Computed values

α-copper niobate by r2SCAN+U → mean atomic volume 11.4 Å^3/atom; vs measured: volume = 11.35 Å³/atom (diffraction)